## NaLiPdSe2 [Cmc2_1]
DD-r2SCANH with spin-orbit coupling results
computed band gap: 1.53 eV

## LiTaO3 [Pnma]
an optimally tuned hybrid with spin-orbit coupling results
computed band gap: 4.90 eV
experiment: LiTaO3 (R3c): band gap = 4.53 eV (powder, diffuse reflectance)